Calculated properties

GGA-PBE gives Cs₂PtP₂ [Cmcm] a volume of 33.2 Å³/atom.

r²SCAN gives Li2SiN2 [I-42d] a volume of 9.0 Å³/atom.

r2SCAN+U predicts that KFeO₂ [P2₁2₁2₁] has a volume of 15.6 Å³/atom. As measured, KFeO2 (Pbca) has a volume of 15.55 Å³/atom (diffraction).

r2SCAN+rVV10 predicts that BeSc(OH)₅ [Cc] has a volume of 8.1 Å³/atom.

r²SCAN gives RbKIF₂ [I4/mmm] a volume of 25.6 Å³/atom.

r²SCAN gives Rb2LiNiF6 [I4/mmm] a volume of 13.4 Å³/atom.

r2SCAN+U predicts that K₄Ni₃F₁₁ [Cmmm] has a volume of 14.1 Å³/atom.

r²SCAN gives CsBaSb [F-43m] a volume of 52.8 Å³/atom.

r2SCAN+U predicts that Ba3Co3O8 [C2/c] has a volume of 14.9 Å³/atom.

r²SCAN gives Na₃MgF₅ [P6₃/mcm] a volume of 11.5 Å³/atom.

r²SCAN predicts that MoBe [Cmcm] has a volume of 11.6 Å³/atom.

r²SCAN predicts that RuIr3B4 [P63/mmc] has a volume of 10.3 Å³/atom.

r2SCAN+U gives Cs₃NiO₂(O₂)₂ [P1] a volume of 22.8 Å³/atom.

r²SCAN predicts that monoclinic AgO has a volume of 13.5 Å³/atom. As measured, it has a volume of 13.25 Å³/atom (diffraction).

r²SCAN gives KLuHgF6 [P-6] a volume of 13.2 Å³/atom.

GGA-PBE gives stannite Cu₂FeSnS₄ a volume of 20.1 Å³/atom. In experiments on it, the volume is 19.91 Å³/atom (diffraction).

HSE gives TlCuZrSe3 [Cmcm] a volume of 24.3 Å³/atom.

r2SCAN+rVV10 gives ilmenite-type KSbO₃ a volume of 15.2 Å³/atom. When KSbO3 (R-3) is measured, the volume is 15.11 Å³/atom (diffraction).

r2SCAN+rVV10 gives Ca₂ZnN₂ [I4/mmm] a volume of 15.8 Å³/atom. As measured, it has a volume of 16.26 Å³/atom (diffraction).

GGA-PBE predicts that γ-CsPbI3 [Pnma] has a volume of 50.3 Å³/atom. Experiment gives CsPbI3 (Pnma) a volume of 44.39 Å³/atom (293 K, diffraction).

r2SCAN+rVV10 predicts that B₂SeS₂ [R32] has a volume of 27.1 Å³/atom.

GGA-PBE predicts that SrLuF5 [C2/c] has a volume of 13.8 Å³/atom.

r2SCAN+U predicts that MnF₃ [Fm3̄m] has a volume of 14.2 Å³/atom. In experiments on MnF3 (C2/c), the volume is 12.55 Å³/atom (diffraction).

GGA-PBE gives Ac₂Pt₂Bi [P4/mbm] a volume of 28.0 Å³/atom.